BaSrZrTiO6 in F-43m / SevenNet-0 (machine-learned potential) / volume 14 Å³ per atom
Sc6FeSb2 in P-62m / DFT-PBEsol / volume 21 Å³ per atom [expt.: volume 21.81 Å³/atom (diffraction)]
monoclinic HfO2 in P21/c / DFT-PBE / volume 11 Å³ per atom [expt.: volume 11.53 Å³/atom (diffraction)]
Sc8InGaAl2N12 in P-1 / MACE-MPA-0+D3(BJ) (machine-learned potential) / volume 11 Å³ per atom
Ni2CuTe4 in Fd-3m / DFT-PBEsol / volume 22 Å³ per atom
AlBN2 in P-4m2 / DFT-PBEsol / volume 8 Å³ per atom
Pb2ZrTiO6 in P4/mmm / DFT-PBE / volume 14 Å³ per atom
Hf3ScN4 in Pm-3m / DFT-PBE / volume 12 Å³ per atom
Si4Ge3C in P3m1 / PET-MAD-S 1.6 (machine-learned potential) / volume 18 Å³ per atom
Mg6SeTe5 in Cm / DFT-PBEsol / volume 32 Å³ per atom
zinc-blende GeC in F-43m / GFN1-xTB (tight binding) / volume 12 Å³ per atom
low cristobalite (SiO2) / MACE-MPA-0 (machine-learned potential) / volume 16 Å³ per atom [expt.: volume 14.35 Å³/atom (diffraction)]
FePt2Ni4 in R-3m / DFT-PBE / volume 13 Å³ per atom
TiGeSi in P2/c / PET-OMat-S (machine-learned potential) / volume 15 Å³ per atom
zinc-blende GaN / DFT (LDA) / volume 11 Å³ per atom [expt.: GaN (P63mc): volume 11.52 Å³/atom (diffraction)]
Si3Ge in P-4m2 / Tersoff (force field) / volume 21 Å³ per atom
Y3NbO7 in Cmcm / SevenNet-0+D3(BJ) (machine-learned potential) / volume 13 Å³ per atom
Mo3WPt6Au6 in I4mm / MACE-MPA-0 (machine-learned potential) / volume 17 Å³ per atom
3C-SiC in F-43m / PET-MAD-S 1.6 (machine-learned potential) / volume 10 Å³ per atom [expt.: volume 10.35 Å³/atom (diffraction)]
SrPdCdGa2 in P4/nmm / PET-OMAD-S (machine-learned potential) / volume 21 Å³ per atom
HfSnS2Te2 in Pm / PBE+D3(BJ) / volume 27 Å³ per atom
β-RuP4 / PET-OMAD-S (machine-learned potential) / volume 15 Å³ per atom [expt.: volume 15.44 Å³/atom (diffraction)]
Au2Cu in P-3m1 / PW91 / volume 16 Å³ per atom
Ge2Si5C5 in Cm / PET-OMat-S (machine-learned potential) / volume 16 Å³ per atom